LaOs3Pb2 [P6/mmm, No. 191] by GGA-PBE (remark: doubtful) => net spin moment 0.05 Bohr magnetons per atom
Li2Eu2Sn [Fdd2] by PBE+U => net spin moment 3.19 Bohr magnetons per atom
Mg17La2Co4 [I-42m, No. 121] by GGA-PBE => net spin moment 0.00 Bohr magnetons per atom
GdNi2B2C [I4/mmm, No. 139] by GGA-PBEsol => net spin moment 1.17 Bohr magnetons per atom [lab value: saturation moment per atom 1.2 μB (single crystal, in a saturating field, 1.5 K, extraction magnetometry)]
B2 NiMn [Pm-3m, No. 221], 1.5 GPa by GGA-PBEsol => net spin moment 2.15 Bohr magnetons per atom
RuFe [Pm-3m, No. 221] by r²SCAN => net spin moment 1.98 Bohr magnetons per atom
NaVO2 [C2/m, No. 12] by LDA+U => net spin moment 0.00 Bohr magnetons per atom
Mn [Fmmm, No. 69], 20 GPa by GGA-PBE => net spin moment 0.00 Bohr magnetons per atom
MnBiS3 [C2/m] by LDA => net spin moment 0.00 Bohr magnetons per atom
FeCl2 [C2/m, No. 12], uniaxial strain ∥ [010]: +0.5% by GGA-PBEsol (remark: not the ground state) => net spin moment 0.00 Bohr magnetons per atom [lab value: unstrained FeCl2 (R-3m): saturation moment per atom 1.467 μB (single crystal, in a saturating field, 4.2 K, saturation magnetisation above the metamagnetic transition)]
MgFeO2 [Pmmm, No. 47], biaxial ε∥ = +1%, (001) plane by GGA-PBE => net spin moment 0.00 Bohr magnetons per atom
Co [Fm-3m] by SCAN => net spin moment 1.81 Bohr magnetons per atom [lab value: saturation moment per atom 1.7 μB (fcc, bulk phase value)]
Ni3SeO6 [R3, No. 146] by PBE0 => net spin moment 0.20 Bohr magnetons per atom
CrPS3 [C2/m] by rVV10 => net spin moment 0.56 Bohr magnetons per atom
Hf2NbTiO8 [I-42m, No. 121] by WC => net spin moment 0.08 Bohr magnetons per atom
BaLaNi2O5 [P4/mmm, No. 123] by r²SCAN => net spin moment 0.34 Bohr magnetons per atom
CuCo2O4 [R3m, No. 160] by revPBE => net spin moment 0.14 Bohr magnetons per atom
Li4Mn5Ni3O16 [Cm, No. 8] by r²SCAN => net spin moment 0.68 Bohr magnetons per atom
Mo3IrO8 [R-3, No. 148], -2.4% biaxial (0001) strain at constant perpendicular cell length by r²SCAN => net spin moment 0.41 Bohr magnetons per atom
La3VO7 [Cmcm] by r²SCAN => net spin moment 0.00 Bohr magnetons per atom
Co6Pd [C2/m, No. 12], biaxial ε∥ = -2.4%, (001) plane by GGA-PBEsol => net spin moment 1.45 Bohr magnetons per atom
CuFeV4O12 [P-1, No. 2], uniaxial strain ∥ [100]: +0.5% by LDA => net spin moment 0.28 Bohr magnetons per atom
CoHg3O4 [Cm, No. 8] by GGA-PBEsol => net spin moment 0.00 Bohr magnetons per atom
Cs3GdCl6 [Fm-3m] by PBE+U => net spin moment 0.70 Bohr magnetons per atom